C6H3KN2O4 (Cc): calculated and measured properties

### Volume
| source | value | notes |
|---|---|---|
| r2SCAN+rVV10 | 11.14 Å³/atom | calculated |
| experiment | 11.72 Å³/atom | 293 K, diffraction |